Formula; Symmetry; Theory; Result; experiment
B2 zirconium cobalt; -; LDA; net magnetization 0.00 μ_B/atom; -
BaV2O5(SeO3); Pnma; rev-vdW-DF2; theoretical E_gap 1.82 eV; band gap 2.13 eV (powder, UV-vis diffuse reflectance)